Lattice thermal conductivity at 300 K: calculated and measured

### Ca5Al2Sb6 (Pbam)
| source | value | notes |
|---|---|---|
| Boltzmann equation in the hybrid HSE06, by the Boltzmann equation in HSE06 | 1.55 W/(m K) | calculated |
| Boltzmann equation in r²SCAN+rVV10 | 1.94 W/(m K) | calculated |
| r²SCAN+rVV10 | 1.9 W/(m K) | calculated |
| measured | 1.5 W/(m K) | thermal conductivity, polycrystal, 305 K, less the electrons' part |

### B1 ZrN
| source | value | notes |
|---|---|---|
| r2SCAN meta-GGA | 100 W/(m K) | calculated |
| measured | 20.9 W/(m K) | thermal conductivity, rock salt |
| measured | 13.8 W/(m K) | thermal conductivity |
| measured | 16.75 W/(m K) | thermal conductivity, fcc |

### chalcopyrite ZnSnAs2
| source | value | notes |
|---|---|---|
| Boltzmann equation in r²SCAN | 17.36 W/(m K) | calculated |
| PET-OMat-S+D3(BJ) (machine-learned potential) | 14.05 W/(m K) | calculated |
| PET-OMat-S (machine-learned potential) | 12.45 W/(m K) | calculated |
| DFT (PBEsol) | 15.24 W/(m K) | calculated |
| Boltzmann equation in r²SCAN+rVV10 | 18.02 W/(m K) | calculated |
| r²SCAN+rVV10 | 18 W/(m K) | calculated |
| r2SCAN meta-GGA | 17.17 W/(m K) | calculated |
| measured | 15 W/(m K) | thermal conductivity, chalcopyrite, 300 K |
| measured | 7.4 W/(m K) | thermal conductivity, 298 K |
| measured | 5.6 W/(m K) | thermal conductivity, polycrystal, 300 K, flash thermal diffusivity |

### BaTi2O5 (C2)
| source | value | notes |
|---|---|---|
| r2SCAN meta-GGA | 2.8 W/(m K) | calculated |
| Boltzmann equation in r²SCAN | 2.73 W/(m K) | calculated |
| measured | 0.0302 W/(cm K), or 3.02 W/(m K) | thermal conductivity, 328.3 K |

### monocelsian (BaAl2Si2O8)
| source | value | notes |
|---|---|---|
| r2SCAN meta-GGA | 2 W/(m K) | calculated |
| measured | 1.42 W/(m K) | thermal conductivity, celsian, bulk mineral average, from water-saturated powder, needle probe |
| measured | 3.25 W/(m K) | thermal conductivity, celsian, 298 K |

### pyrochlore Gd2Hf2O7
| source | value | notes |
|---|---|---|
| Slack's formula on r²SCAN's elastic constants | 9.6 W/(m K) | calculated |
| measured | 1.8 W/(m K) | thermal conductivity, polycrystal, 295 K |

### TlGdSe2 (R-3m)
| source | value | notes |
|---|---|---|
| r²SCAN+rVV10 | 1.6 W/(m K) | calculated |
| measured | 1.3 W/(m K) | thermal conductivity, lattice part |

### Y2O3 (Ia-3)
| source | value | notes |
|---|---|---|
| Boltzmann equation in PET-OMat, on a structure that the potential relaxed and DFT didn't, by the Boltzmann equation in a learned potential | 11.23 W/(m K) | calculated |
| Boltzmann equation in PET-MAD, on a structure that the potential relaxed and DFT didn't, by the Boltzmann equation in a learned potential | 12.29 W/(m K) | calculated |
| measured | 12.8 W/(m K) | thermal conductivity, 295 K |
| measured | 14 W/(m K) | thermal conductivity, 293 K |

### TlBiS2 (R-3m)
| source | value | notes |
|---|---|---|
| r²SCAN+rVV10 | 1.2 W/(m K) | calculated |
| r2SCAN meta-GGA | 0.991 W/(m K) | calculated |
| PET-MAD-S 1.6 (machine-learned potential) | 1.035 W/(m K) | calculated |
| DFT (PBEsol) | 1.237 W/(m K) | calculated |
| measured | 0.875 W/(m K) | thermal conductivity, 300 K |

### scheelite CaWO4
| source | value | notes |
|---|---|---|
| Boltzmann equation in the hybrid HSE06 | 2.37 W/(m K) | calculated |
| Boltzmann equation in the hybrid HSE06, by the Boltzmann equation in HSE06 | 2.37 W/(m K) | calculated |
| PET-OMAD-S (machine-learned potential) | 2.088 W/(m K) | calculated |
| r2SCAN meta-GGA | 2.877 W/(m K) | calculated |
| Slack's formula on r²SCAN's elastic constants | 3 W/(m K) | calculated |
| DFT (PBEsol) | 2.252 W/(m K) | calculated |
| Boltzmann equation in r²SCAN | 2.83 W/(m K) | calculated |
| Boltzmann equation in r²SCAN+U | 2.77 W/(m K) | calculated |
| measured | 4.6 W/(m K) | thermal conductivity, single crystal |

### ZnGeP2 (I-42d)
| source | value | notes |
|---|---|---|
| Boltzmann equation in PET-MAD, on a structure that the potential relaxed and DFT didn't, by the Boltzmann equation in a learned potential | 39.74 W/(m K) | calculated |
| measured | 0.35 W/(cm K), or 35 W/(m K) | thermal conductivity, chalcopyrite, single crystal |
| measured | 36 W/(m K) | thermal conductivity, chalcopyrite, single crystal |

### Bi2GeTe4 (R-3m)
| source | value | notes |
|---|---|---|
| Boltzmann equation in the hybrid HSE06+D3, by the Boltzmann equation in HSE06 | 1.23 W/(m K) | calculated |
| measured | 0.29 W/(m K) | thermal conductivity, 350 K, less the electrons' part, lattice part quoted from Singh and Soni |
| measured | 0.45 W/(m K) | thermal conductivity, 295 K, less the electrons' part, lattice part quoted from Chen et al. |

### Sr3AlSb3 (Cmce)
| source | value | notes |
|---|---|---|
| r²SCAN+rVV10 | 1.5 W/(m K) | calculated |
| Boltzmann equation in r²SCAN+rVV10 | 1.53 W/(m K) | calculated |
| measured | 1.1 W/(m K) | thermal conductivity, polycrystal, 297 K, less the electrons' part |

### icosahedral boron arsenide (B6As)
| source | value | notes |
|---|---|---|
| Boltzmann equation in the hybrid HSE06, by the Boltzmann equation in HSE06 | 152.8 W/(m K) | calculated |
| PET-OMat-S (machine-learned potential) | 108.9 W/(m K) | calculated |
| DFT (PBEsol) | 132.1 W/(m K) | calculated |
| PET-OMat-S+D3(BJ) (machine-learned potential) | 119.5 W/(m K) | calculated |
| r2SCAN meta-GGA | 138.3 W/(m K) | calculated |
| Boltzmann equation in r²SCAN | 139.2 W/(m K) | calculated |
| Boltzmann equation in the hybrid HSE06 | 152.9 W/(m K) | calculated |
| Boltzmann equation in PET-MAD, on a structure that the potential relaxed and DFT didn't, by the Boltzmann equation in a learned potential | 113.9 W/(m K) | calculated |
| measured | 1.2 W/(cm K), or 120 W/(m K) | thermal conductivity, boron carbide type, rhombohedral, 300 K, crystal orientation not reported |

### rhombohedral Sb
| source | value | notes |
|---|---|---|
| r²SCAN+rVV10 | 6.1 W/(m K) | calculated |
| measured | 24.3 W/(m K) | thermal conductivity, 300 K |

### β-CdP2 (P43212)
| source | value | notes |
|---|---|---|
| r2SCAN meta-GGA | 8.3 W/(m K) | calculated |
| Boltzmann equation in r²SCAN+rVV10 | 8.03 W/(m K) | calculated |
| measured | 15 W/(m K) | thermal conductivity, single crystal, 300 K |